Compound; Symmetry; Case; Theory; Mean atomic volume [Å³ per atom]; experiment
ZnAgZrC2; I-4m2; ε_biax = -0.8% in the (001) plane; r²SCAN; 18.7; -
h-BN; P63/mmc; +0.8% uniaxial strain along [11-20]; GFN1-xTB (tight binding); 9.2; unstrained BN (P63/mmc): volume = 9.04 Å³/atom (diffraction)